Computed values

[PBE] dicesium oxide in No. 166, (0001) biaxial strain, ε = -1% (remark: without LO-TO splitting): highest phonon wavenumber at q = 0 (without LO–TO splitting) = 279 cm-1
[PET-OMat-S (machine-learned potential)] Ti2NbZrO8 in No. 21 (remark: without LO-TO splitting): highest phonon wavenumber at q = 0 (without LO–TO splitting) = 773 cm-1
[PET-MAD-S 1.6 (machine-learned potential)] Zr4MgGeC2 in P-6m2 (remark: without LO-TO splitting): highest phonon wavenumber at q = 0 (without LO–TO splitting) = 561 cm-1
[r²SCAN] Li2O in Fm-3m, +2.4% biaxial strain in the (110) plane (remark: doubtful; without LO-TO splitting): highest phonon wavenumber at q = 0 (without LO–TO splitting) = 609 cm-1; vs experiment: unstrained Li2O (antifluorite, Fm-3m): highest zone-centre phonon 520 cm⁻¹ (powder, Raman spectroscopy)
[SevenNet-0 (machine-learned potential)] PbCdSSe in No. 160 (remark: without LO-TO splitting): highest phonon wavenumber at q = 0 (without LO–TO splitting) = 207 cm-1
[PET-MAD-S 1.6 (machine-learned potential)] B1 aluminium nitride, (111) biaxial strain, ε = -1.6% (remark: without LO-TO splitting): highest phonon wavenumber at q = 0 (without LO–TO splitting) = 490 cm-1; vs experiment: AlN (F-43m): highest zone-centre phonon 646 cm⁻¹ (film, infrared spectroscopic ellipsometry)
[CHGNet 0.3.0+D3(BJ) (machine-learned potential)] NiBr2 in R-3m (remark: without LO-TO splitting): highest phonon wavenumber at q = 0 (without LO–TO splitting) = 156 cm-1
[PET-OMAD-S (machine-learned potential)] ordered In0.5Al0.5As0.25Sb0.75 in No. 25, (100) biaxial strain, ε = -0.8% (remark: without LO-TO splitting): highest phonon wavenumber at q = 0 (without LO–TO splitting) = 324 cm-1
[PBEsol] natroxalate (NaCO2), +1% strain applied along the [010] axis (remark: without LO-TO splitting): highest phonon wavenumber at q = 0 (without LO–TO splitting) = 1642 cm-1; vs experiment: unstrained NaCO2 (P21/c): highest zone-centre phonon 1643 cm⁻¹ (Raman microprobe)
[MACE-MPA-0 (machine-learned potential)] SnPbCl4 in No. 166 (remark: without LO-TO splitting): highest phonon wavenumber at q = 0 (without LO–TO splitting) = 203 cm-1
[Stillinger-Weber (force field)] ordered Hg0.5Zn0.5S0.5Te0.5 in No. 160 (remark: without LO-TO splitting): highest phonon wavenumber at q = 0 (without LO–TO splitting) = 438 cm-1
[PET-MAD-S 1.6 (machine-learned potential)] WHfC2 in No. 123 (remark: without LO-TO splitting): highest phonon wavenumber at q = 0 (without LO–TO splitting) = 664 cm-1